Computed values

| Crystal | Space group | Case | Functional | Result | experimental value |
|---|---|---|---|---|---|
| Fe₅Co₄Ni | No. 123 | copper dopant on an iron site (Cu_{Fe}) (next to 8 Co), 20% Cu substitution | GGA-PBEsol | a 2.831 Å; avg. dopant–NN distance (8 neighbors) 2.452 Å; volume change per atom -0.346 % | - |
| BiSb₃SeTe₅ | No. 8 | arsenic dopant on a tellurium site (As_{Te}) (site 1 of 5), 1/15 substitution | PBE+D3(BJ) | a 7.325 Å; lattice constant b 4.219 Å; lattice parameter c 19.88 Å; avg. dopant–NN distance (3 neighbors) 2.763 Å; volume change per atom -1.939 % | - |
| In₄Se₃S | No. 156 | - | PBE+D3(BJ) | a 3.996 Å; lattice parameter c 16.43 Å | - |
| Ag₃Al₄ | No. 139 | - | r2SCAN meta-GGA | a 2.857 Å; lattice parameter c 28.20 Å | - |
| Sc₄IrCuZn₂ | No. 166 | zirconium dopant on a scandium site (Zr_{Sc}) (next to 1 Cu, 3 Ir and 4 Zn), 1/16 substitution | r2SCAN meta-GGA | a 4.633 Å; lattice parameter c 22.69 Å; avg. dopant–NN distance (8 neighbors) 2.831 Å; volume change per atom 0.297 % | - |
| In2Ga3AlN6 | P3m1 | Pb substituting for In (site 2 of 2), 1 in 8 | GGA-PBEsol | a 3.281 Å; lattice parameter c 16.31 Å; avg. dopant–NN distance (4 neighbors) 2.189 Å; volume change per atom 0.946 % | - |
| cuprite copper(I) oxide | - | fluorine dopant on an oxygen site (F_{O}), 1/8 substitution | GGA-PBEsol | a 4.266 Å; avg. dopant–NN distance (4 neighbors) 1.989 Å; volume change per atom 3.044 % | - |
| Na₄Cl₃Br | No. 71 | selenium dopant on a chlorine site (Se_{Cl}) (site 1 of 2), doped with 8.33% selenium and biaxially strained by -0.75% in the (100) plane | GGA-PBE | a 5.738 Å; lattice constant b 5.853 Å; lattice parameter c 11.45 Å; avg. dopant–NN distance (6 neighbors) 2.948 Å; volume change per atom 0.868 % | - |
| SnGe | No. 156 | bismuth dopant on a germanium site (Bi_{Ge}) (next to 4 Ge), 1/12 substitution | GGA-PBE | a 4.458 Å; lattice parameter c 10.82 Å; avg. dopant–NN distance (4 neighbors) 2.849 Å; volume change per atom 3.147 % | - |
| titanium monosilicide (TiSi) | No. 65 | zirconium dopant on a titanium site (Zr_{Ti}), 1/16 substitution | GGA-PBE | a 3.669 Å; lattice constant b 4.241 Å; lattice parameter c 3.817 Å; avg. dopant–NN distance (12 neighbors) 2.843 Å; volume change per atom 1.668 % | - |
| CoAl₅ | No. 10 | +2% biaxial epitaxial strain on (001), i.e. {111} referred to the cubic parent cell | GGA-PBE | a 4.855 Å; lattice constant b 2.895 Å; lattice parameter c 6.407 Å | - |
| monoclinic cesium bisulfate | - | - | r2SCAN meta-GGA | a 8.166 Å; lattice constant b 5.783 Å; lattice parameter c 11.04 Å; interaxial angle β in the conventional cell 119.2 degrees | a = 8.214, b = 5.809, c = 10.984 Å (296 K, X-ray diffraction, on the paper's own axes) |
| tetragonal zirconium trialuminide | - | - | r2SCAN meta-GGA | a 3.998 Å; lattice parameter c 17.22 Å; density ρ 4.155 g/cm^3; mean distance to the closest neighbouring atom 2.828 Å; minimum interatomic distance 2.827 Å | a = 4.01, c = 17.32 Å (tetragonal), density 4.1 g/cm³ (tetragonal) |
| Ge₃SiO₈ | No. 10 | aluminum dopant on a germanium site (Al_{Ge}) (site 2 of 2), 16.7% Al substitution | GGA-PBE | a 4.417 Å; lattice constant b 2.849 Å; lattice parameter c 8.848 Å; avg. dopant–NN distance (6 neighbors) 1.903 Å; volume change per atom -0.418 % | - |
| B2 FeCo | Pm-3m | - | GGA-PBEsol | a 2.799 Å; density ρ 8.691 g/cm^3; mean distance to the closest neighbouring atom 2.424 Å; minimum interatomic distance 2.424 Å | a = 2.856 Å (wairauite), density 8.2 g/cm³ (wairauite) |
| ZrMoS₄ | No. 187 | vanadium dopant on a zirconium site, 1/4 substitution | PBE+D3(BJ) | a 3.289 Å; lattice parameter c 11.96 Å; avg. dopant–NN distance (6 neighbors) 2.375 Å; volume change per atom -3.316 % | - |
| W₃Mo | No. 10 | - | GGA-PBEsol | a 2.724 Å; lattice constant b 4.464 Å; lattice parameter c 5.222 Å | - |
| stishovite (silicon dioxide) | - | +1% biaxial strain in the (001) plane | GGA-PBE | a 4.276 Å; lattice parameter c 2.678 Å | unstrained SiO2 (P42/mnm): a = 4.176, c = 2.664 Å (polycrystal, X-ray diffraction) |
| SnGe₂ | No. 156 | arsenic dopant on a germanium site (As_{Ge}) (next to 3 Ge and 1 Sn), 1/16 substitution | r2SCAN meta-GGA | a 4.263 Å; lattice parameter c 10.34 Å; avg. dopant–NN distance (4 neighbors) 2.634 Å; volume change per atom 1.002 % | - |
| 15R-ZnS | R3m | P substituting for S (site 4 of 5), 1 in 20 | r2SCAN meta-GGA | a 3.802 Å; lattice parameter c 46.97 Å; avg. dopant–NN distance (4 neighbors) 2.322 Å; volume change per atom 0.118 % | - |
| MgIn₃ | No. 166 | - | GGA-PBE | a 6.582 Å; lattice parameter c 8.122 Å; density ρ 6.028 g/cm^3; mean distance to the closest neighbouring atom 3.291 Å; average distance from Mg to its 12 nearest neighbors 3.299 Å | - |
| CdHgTe₂ | No. 26 | - | r2SCAN meta-GGA | a 4.643 Å; lattice constant b 8.023 Å; lattice parameter c 7.614 Å; density ρ 6.654 g/cm^3; mean distance to the closest neighbouring atom 2.841 Å; minimum interatomic distance 2.838 Å | - |
| Ga₄Te₃S | No. 1 | zinc dopant on a gallium site (Zn_{Ga}) (site 4 of 4), 1/16 substitution | r²SCAN+D3(BJ) | a 3.977 Å; lattice constant b 6.856 Å; lattice parameter c 8.482 Å; avg. dopant–NN distance (4 neighbors) 2.557 Å; volume change per atom -1.327 % | - |
| MgZn₂O₃ | No. 156 | - | GGA-PBEsol | a 3.256 Å; lattice parameter c 15.49 Å | - |